DFT results

1. Li2In2GeS6 (space group Cc), on the r2SCAN structure: evGW0 calculated minimum vertical gap between the valence and conduction bands 3.97 eV [measured: band gap = 3.45 eV (powder)]
2. α-Zn3P2 (space group P42/nmc): optB88-vdW calculated minimum vertical gap between the valence and conduction bands 0.30 eV [measured: band gap = 1.5 eV (tetragonal, direct)]
3. Sr(NO3)2 (space group Pa-3): HSE06+D3 calculated minimum vertical gap between the valence and conduction bands 5.98 eV
4. rhombohedral SbI3 (space group R-3): HSE06 calculated minimum vertical gap between the valence and conduction bands 3.03 eV [measured: band gap = 2.3 eV]
5. CsBi3Se5 (space group Pnma): MS2 calculated minimum vertical gap between the valence and conduction bands 1.27 eV
6. marcasite-type OsSb2: r2SCAN+rVV10, corrected for spin-orbit coupling calculated minimum vertical gap between the valence and conduction bands 0.92 eV
7. α-MnSO4: B3LYP calculated minimum vertical gap between the valence and conduction bands 5.84 eV
8. Sb5O7I (space group P21/c), on the r2SCAN+rVV10 structure: r2SCANh calculated minimum vertical gap between the valence and conduction bands 3.60 eV [measured: optical gap = 3.3 eV (2MC, single crystal, 298 K, optical absorption edge)]
9. Zn2PN3 (space group Cmc2_1): HSE06 calculated minimum vertical gap between the valence and conduction bands 4.97 eV
10. MoI2 (space group Cmce): PBE0 (remark: it relaxed far from the starting structure) calculated minimum vertical gap between the valence and conduction bands 3.36 eV
11. ZnO: r2SCAN+D4 calculated minimum vertical gap between the valence and conduction bands 1.25 eV [measured: band gap = 3.2 eV (300 K)]
12. CdSb (space group Pbca), on the r2SCAN+rVV10 structure: PBE0 calculated minimum vertical gap between the valence and conduction bands 1.31 eV
13. neighborite (NaMgF3): r2SCAN+rVV10 calculated minimum vertical gap between the valence and conduction bands 8.07 eV
14. stephanite (Ag5SbS4), on the r2SCAN structure: DD-RSH-CAM with spin-orbit coupling calculated minimum vertical gap between the valence and conduction bands 1.77 eV [measured: band gap = 1.6 eV (stephanite)]
15. hexagonal YAlO3 (space group P63/mmc), on the r2SCAN structure: r2SCANh calculated minimum vertical gap between the valence and conduction bands 5.56 eV
16. M'-YTaO4 (space group P2/c): HSE06+D3 calculated minimum vertical gap between the valence and conduction bands 6.19 eV [measured: YTaO4 (C2/c): band gap = 5.0 eV (transmittance)]
17. B1 RbI: r2SCAN+rVV10, corrected for spin-orbit coupling calculated minimum vertical gap between the valence and conduction bands 4.12 eV [measured: band gap = 6.1 eV (rocksalt)]
18. Gd2O3 (space group Ia-3): BEEF-vdW calculated minimum vertical gap between the valence and conduction bands 3.20 eV [measured: Gd2O3 (C2/m): optical gap = 5.1 eV (roughly, at an unstated temperature, by electron energy-loss spectroscopy, on a thinned polycrystal)]
19. Hg7InS6Cl5 (space group P-1), on the r2SCAN+rVV10 structure: CAM-B3LYP calculated minimum vertical gap between the valence and conduction bands 5.19 eV
20. Cs2HgSe2 (space group Pbam), on the r2SCAN+rVV10 structure: mTASK calculated minimum vertical gap between the valence and conduction bands 3.62 eV [measured: band gap = 2.9 eV (powder, diffuse reflectance)]
21. TlPbI3 (space group Cmcm), on the r2SCAN+rVV10 structure: DD-RSH-CAM with spin-orbit coupling calculated minimum vertical gap between the valence and conduction bands 2.41 eV [measured: band gap = 2.17 eV (single crystal, UV-vis-IR absorption spectroscopy)]
22. Ba2ZrS4 (space group I4/mmm): HSEsol calculated minimum vertical gap between the valence and conduction bands 1.41 eV
23. TiS3 (space group P21/m): PBE0 calculated minimum vertical gap between the valence and conduction bands 1.74 eV [measured: band gap = 0.9 eV (77 K, photocurrent spectroscopy)]
24. InI (space group Cmcm), on the r2SCAN+rVV10 structure: DD-r2SCANH with spin-orbit coupling calculated minimum vertical gap between the valence and conduction bands 1.78 eV